cesium lithium fluoride (Cs3LiF4) (Pm-3m, no. 221) / optB88-vdW / volume: 25.3 Å³/atom
intermetallic TaAlRu2 (P4/mmm, no. 123) / GGA-PBE / volume: 14.8 Å³/atom
intermetallic V3Cr (Fm-3m, no. 225) / SevenNet-l3i5 (machine-learned potential) / volume: 12.9 Å³/atom
θ-Al2Cu (I4/mcm), at 1.5 GPa / GGA-PBEsol / volume: 14.3 Å³/atom; vs experiment: Al2Cu (I4/mcm) at ambient pressure: volume 14.96 Å³/atom (diffraction)